| Formula | Symmetry | Case | Theory | Atomic volume [A^3/atom] | experiment |
|---|---|---|---|---|---|
| Pt2NiCu9 | P4/mmm, No. 123 | - | MACE-MPA-0 (machine-learned potential) | 12.6 | - |
| Ca2La | Fd-3m, No. 227 | - | r2SCAN | 44.2 | - |
| L12 Ni3Ge | - | - | PBEsol | 11.0 | - |
| Zr4MoC5 | R-3m, No. 166 | +0.8% strain applied along the [0001] axis | PET-OMAD-S (machine-learned potential) | 12.1 | - |
| ordered CuGa0.5Al1.5 | Pmmm, No. 47 | - | PBE | 16.5 | - |
| Ru6Ge2Si | P-6, No. 174 | under biaxial strain of +0.5% in the (0001) plane | LDA | 13.8 | - |
| NaAlSi | P4/nmm, No. 129 | under biaxial strain of +2.25% in the (001) plane | PBEsol | 21.1 | unstrained NaAlSi (P4/nmm): volume = 21.03 Å³/atom (diffraction) |
| CoCuTe4 | P21/c, No. 14 | - | PBEsol | 21.3 | - |
| stannite copper zinc germanium selenide | I-42m, No. 121 | - | PBEsol | 21.4 | volume = 21.73 Å³/atom (diffraction) |
| Sr3AsBi | Pm-3m, No. 221 | pressurized to 4.5 GPa | PET-OMat-S+D3(BJ) (machine-learned potential) | 34.9 | - |
| ordered Mg0.75Zn0.25O | Pm-3m, No. 221 | - | WC | 9.5 | - |
| Cu3Au-type InPt3 | - | - | r²SCAN+rVV10 | 16.1 | volume = 15.86 Å³/atom (diffraction) |
| ε-cobalt monosilicide | - | under biaxial strain of +3% in the (001) plane | GFN1-xTB (tight binding) | 11.9 | - |
| stannite Cu2HgGeS4 | - | under biaxial strain of +2.25% in the (001) plane | SevenNet-0+D3(BJ) (machine-learned potential) | 19.8 | unstrained Cu2HgGeS4 (I-42m): volume = 19.84 Å³/atom (diffraction) |
| SiO2 (silica) | C2221, No. 20 | under biaxial strain of +2% in the (001) plane | PBEsol | 14.0 | unstrained SiO2 (C2221): volume = 15.08 Å³/atom (diffraction) |
| ordered Sc0.625In0.375N | Pmm2, No. 25 | +2.4% strain applied along the [010] axis | PBE | 12.2 | - |